First-principles data

* 3R-molybdenum(IV) telluride: GW (G0W0 from PBE) computed direct gap E_g,dir 1.477 eV [experiment: MoTe2 (P63/mmc): smallest direct gap 1.06 eV (roughly, as the A exciton's energy, at an unstated temperature, by spectroscopic ellipsometry, on exfoliated multilayer flakes)]
* NbBGe2 [R3m]: PET-MAD-S 1.6 (machine-learned potential) (remark: without LO-TO splitting) maximum zone-center phonon frequency (no LO-TO splitting) 509 cm-1